Simulation summary

Formula	Space group	System	Functional	Calculated band-gap energy [eV]	experimental value
Al2PAs	P3m1	-	mTASK	3.1	-
InAl2P3	I-4m2	under biaxial strain of +1% in the (001) plane	PBEsol+D3	1.5	-
BaSrH3I	C2/m	-	HISS+SOC	3.4	-
rock-salt ZrN	Fm-3m	+2.4% uniaxial strain along [001], other dimensions held	DFT-PBEsol	0.0	unstrained ZrN (Fm-3m): band gap 0 eV (a metal, no gap)
Al2BiAsTe4	P2/m	-	HISS	0.0	-
Hf2W2N3	Imm2	-	hybrid DFT (HSE06)	0.0	-
Ca2Ga2In	Immm	-	HSEsol	0.0	-
Mg2PtO4	Pbam	-	TASK	2.5	-
Ta2MoN3	R32	[0001] axis strained by +2%, remaining dimensions unchanged	vdW-DF3-opt1	0.0	-
Ca3Ti2O7	I4/mmm	-	RS-DDH	3.8	Ca3Ti2O7 (Cmc21): band gap 3.94 eV (single crystal, 300 K, optical absorption)
Ru2Al3	I4/mmm	under biaxial strain of -1.5% in the (110) plane	hybrid DFT (HSE06)	0.0	-
KRb3Pt2H4	P-4m2	-1.6% uniaxial deformation along [100]	HLE17	2.9	-
dinickel germanide	P63/mmc	under biaxial strain of +0.5% in the (11-20) plane	HISS	0.0	-
Sc2CoIn	P4/mmm	-	HISS	0.0	-
MgCd2ZnS4	P-42m	fixed MgCd2ZnSe4 cell	revM11	7.0	-
ScAgO2	P63/mmc	under 4 GPa	evGW0@r2SCAN	4.0	ScAgO2 (R-3m) at ambient pressure: optical gap 3.8 eV (powder, diffuse reflectance)
Cs2AgAs	Cmcm	+4.5% (001) biaxial strain, out-of-plane dimension fixed	DFT (LDA)	0.7	-
NbZn2Mg	P4/mmm	fixed NbZn2Al cell	hybrid DFT (HSE06)	0.0	-
ZrV2S4Se2	P-3m1	-	HISS	0.0	-
SnPbCdO2Cl2	Cm	-	r2SCAN+rVV10	2.4	-
SbN9	R-3	-	GW (G0W0 from PBEsol)	4.5	-
TiZr3SSe7	P3m1	under biaxial strain of +0.5% in the (0001) plane	HSE06+D3	0.8	-
Ba2Cu3O5	Cmmm	-	PBEsol+DMFT	0.0	-
Ge2Si3C2	R3m	under 2 GPa	hybrid DFT (HSE06)	0.0	-